Calculated properties

Task: estimate the MACE-MPA-0 (machine-learned potential) result for tetragonal La$_{2}$MnZnAs$_{2}$S$_{2}$ (space group P$\bar{4}$m2, tetragonal).
Answer: volume 23 Å³/atom

Q: What does PET-MAD-S 1.6 (machine-learned potential) give for rhombohedral Sc$_{2}$InS (space group R$\bar{3}$m, rhombohedral) (+3% uniaxial deformation along [1$\bar{1}$00])?
A: The volume is 21 Å³/atom.

Task: estimate the TM result for orthorhombic NiAu$_{2}$ (space group Cmcm, orthorhombic).
Answer: volume 15 Å³/atom

When Sr2Bi2O2Se3 (P21/c) is measured, the volume is 24.33 Å³/atom (295 K, diffraction).
Task: estimate the HSE result for monoclinic Sr$_{2}$Bi$_{2}$O$_{2}$Se$_{3}$ (space group C2/m, monoclinic).
Answer: volume 25 Å³/atom

Task: estimate the SevenNet-l3i5 (machine-learned potential) result for rhombohedral CaBi$_{2}$TiO$_{6}$ (space group R3, rhombohedral).
Answer: volume 15 Å³/atom

Task: estimate the GGA-PBEsol result for Zr4MoN4 (space group I4/m).
Answer: volume 12 Å³/atom

Experiment gives CoIn2 (Fddd) a volume of 18.46 Å³/atom (diffraction).
Task: estimate the GGA-PBEsol result for orthorhombic CoIn$_{2}$ (space group Fddd, orthorhombic).
Answer: volume 18 Å³/atom

Q: What does PET-OMat-S (machine-learned potential) give for orthorhombic Zr$_{2}$Co$_{2}$Li (space group Immm, orthorhombic) (-1% uniaxial deformation along [010])?
A: The volume is 16 Å³/atom.

Q: What does r2SCAN+rVV10 give for Zn7CuO8 (space group P4/mmm)?
A: The volume is 10 Å³/atom.

Q: What does GGA-PBEsol give for tetragonal Y$_{2}$FeAu (space group P4/mmm, tetragonal) (biaxially strained by +1.5% in the (001) plane)?
A: The volume is 21 Å³/atom.

Q: What does GGA-PBEsol give for tetragonal HfZr$_{4}$N$_{5}$ (space group I4/mmm, tetragonal) (biaxially strained by +2.25% in the (110) plane)?
A: The volume is 12 Å³/atom.

Task: estimate the HSE result for tetragonal WNi$_{2}$ (space group I4/mmm, tetragonal).
Answer: volume 12 Å³/atom

Task: estimate the HSE result for SrHgAs (space group P-6m2).
Answer: volume 28 Å³/atom

Q: What does GGA-PBEsol give for chalcopyrite MgSiN$_{2}$ (biaxially strained by -1.2% in the (001) plane)?
A: The volume is 11 Å³/atom.

Q: What does GGA-PBEsol give for monoclinic PdAg$_{2}$F$_{5}$ (space group C2/m, monoclinic)?
A: The volume is 14 Å³/atom.

Task: estimate the GGA-PBEsol result for SmPt2Zn2 (space group P4/mmm, #123).
Answer: volume 19 Å³/atom

Task: estimate the HSE06+D3 result for triclinic C$_{4}$H$_{8}$N$_{3}$O$_{4}$As (space group P1, triclinic).
Answer: volume 10 Å³/atom

Task: estimate the r²SCAN result for monoclinic La$_{4}$NiPt$_{3}$Sn$_{2}$ (space group Cm, monoclinic) (biaxially strained by -1% in the (010) plane).
Answer: volume 25 Å³/atom

Task: estimate the GGA-PBEsol result for rhombohedral Ru$_{3}$CuGa$_{4}$ (space group R$\bar{3}$m, rhombohedral) (at 12 GPa).
Answer: volume 13 Å³/atom

Experimentally, YH3 (P-3c1) has a volume of 9.57 Å³/atom (diffraction).
Q: What does r²SCAN give for orthorhombic YH$_{3}$ (space group Pmmn, orthorhombic)?
A: The volume is 9 Å³/atom.

Q: What does PET-OMAD-S (machine-learned potential) give for rhombohedral Mg$_{5}$HgSSe$_{5}$ (space group R3, rhombohedral)?
A: The volume is 26 Å³/atom.

Task: estimate the SevenNet-0 (machine-learned potential) result for orthorhombic Ti$_{5}$VAg$_{8}$ (space group Cmmm, orthorhombic) (remark: not the ground state).
Answer: volume 17 Å³/atom

Experimentally, unstrained CuCr2Se4 (Fd-3m) has a volume of 19.72 Å³/atom (293 K, diffraction).
Task: estimate the PET-OMat-S (machine-learned potential) result for cubic CuCr$_{2}$Se$_{4}$ (space group Fd$\bar{3}$m, cubic) (-0.75% uniaxial deformation along [111]).
Answer: volume 20 Å³/atom

Q: What does r²SCAN give for cubic Ga$_{2}$Zr$_{6}$SO (space group Fm$\bar{3}$m, cubic)?
A: The volume is 19 Å³/atom.